Calculated properties

## LaTe2S in Cmcm, isolated sheet, 1 layer thick
r2SCAN+D3(BJ) results
remark: doubtful
workfunction: 4.9 eV

## PbSnS2 in Pmmn, (100) surface, film thickness 6.2 Å
r2SCAN results
remark: doubtful
workfunction: 4.0 eV
experiment: Sn0.5Pb0.5S (alloy, orthorhombic layered (SnS type), Pnma): work function = 4.2 eV (film, (100) face, UPS)

## ScFeC2 in P4/nmm, (100) surface, film thickness 8.3 Å
r2SCAN results
workfunction: 3.6 eV

## NaNiO2 in Pmmn, (100) surface, film thickness 11.2 Å
PBEsol results
remark: doubtful
workfunction: 4.2 eV

## Ta2CN in P3m1, (11-20) surface, film thickness 9.7 Å
r2SCAN results
workfunction: 3.9 eV

## Ni2CuAl5 in R3m, (11-20) surface, film thickness 5.6 Å
HSE06 results
workfunction: 4.3 eV

## Ti5NiGa4 in P4/mmm, (110) surface, film thickness 7.8 Å
r2SCAN+rVV10 results
workfunction: 4.1 eV

## AuTlS2 in P4/mbm, (100) surface, film thickness 14.8 Å
PBEsol results
workfunction: 5.0 eV

## PtNi2Cu5 in I4/mmm, (100) surface, 5.4 Å film
PBEsol results
workfunction: 5.0 eV

## V3W5 in P4/mmm, (110) surface, film thickness 10.9 Å
PBEsol results
workfunction: 4.9 eV

## RuCo2CuAl4 in I4/mmm, (100) surface, film thickness 5.9 Å
r2SCAN results
workfunction: 4.9 eV

## Nb2WSi2 in P4/mbm, (100) surface, film thickness 9.8 Å
HISS+SOC results
workfunction: 4.5 eV

## TiAu4 in I4/m, (101) surface, film thickness 16.9 Å
HSE06 results
workfunction: 5.0 eV

## Sc2SiTe in R-3m, (10-10) surface, film thickness 3.4 Å
HSE06 results
workfunction: 4.2 eV

## RhAg8 in I4/mmm, (001) surface, film thickness 4.1 Å
HSE06 results
workfunction: 4.5 eV

## Fe4PtNi in Pmmm, (110) surface, film thickness 8.3 Å
LDA results
workfunction: 5.0 eV

## SrCu2As2 in P4/nmm, (100) surface, film thickness 10.6 Å
LDA results
workfunction: 4.2 eV

## Ir3Co2 in R-3m, (10-11) surface, film thickness 6.9 Å
PBEsol results
workfunction: 5.1 eV

## PdNi4, film, in (110) orientation,, t_film ≈ 9 Å, surface ∥ parent {100}_cubic, outermost Pd → Au
PBEsol results
workfunction: 5.1 eV

## Se in Pm-3m, (111) surface, film thickness 12.9 Å
WC results
workfunction: 5.1 eV
experiment: Se (phase not stated): work function = 5.9 eV (clean surface in vacuum)

## Ti3Cu2Al4 in C2/m, (001) surface, film thickness 13.5 Å
HSE06 results
workfunction: 4.2 eV

## GdPdSb, film, in (10-10) orientation,, roughly 8 Å in thickness, outermost Pd sites occupied by Pt
HSE06 results
workfunction: 4.4 eV

## C14 Laves phase ScTc2 in P63/mmc, (10-10) surface, film thickness 13.5 Å
HSE06 results
workfunction: 3.6 eV

## HfPd2Au6, film, in (100) orientation,, thickness ≈ 12 Å, indices referred to the ordered cell
r2SCAN results
workfunction: 4.6 eV